First-principles data

## rhombohedral GaS in R3̄m, No. 166
r²SCAN+D3(BJ)-ATM results
calculated smallest direct gap: 2.111 eV
observed: GaS (3-layer polytype, R-3m): band gap = 2.55 eV (film, room-temperature photoluminescence)

## tetragonal KLiMgS₂ in I4̄m2, No. 119
HSE results
calculated smallest direct gap: 4.500 eV

## triclinic Ag₂HgCl₃I in P1, No. 1
HSE results
calculated smallest direct gap: 2.565 eV

## Al2PAs in P-4m2, -3% biaxial strain in the (110) plane, other dimensions held
PBEsol+D3 results
calculated smallest direct gap: 1.072 eV

## IrAsTe in P213
DFT-LDA results
calculated smallest direct gap: 1.343 eV

## cubic KTaO₃
HSE results
calculated smallest direct gap: 4.136 eV
observed: smallest direct gap = 4.15 eV (295 K, spectroscopic ellipsometry)

## tetragonal ordered Mg₀.₂₅Zn₀.₇₅O in I4̄2m, No. 121, -0.5% strain applied along the [100] axis
DFT-LDA results
calculated smallest direct gap: 1.438 eV
observed: Mg0.25Zn0.75O (alloy, P63mc): band gap = 3.83 eV (film, optical absorption)

## Ba2LaAuO6 in Fm-3m
r²SCAN results
calculated smallest direct gap: 2.341 eV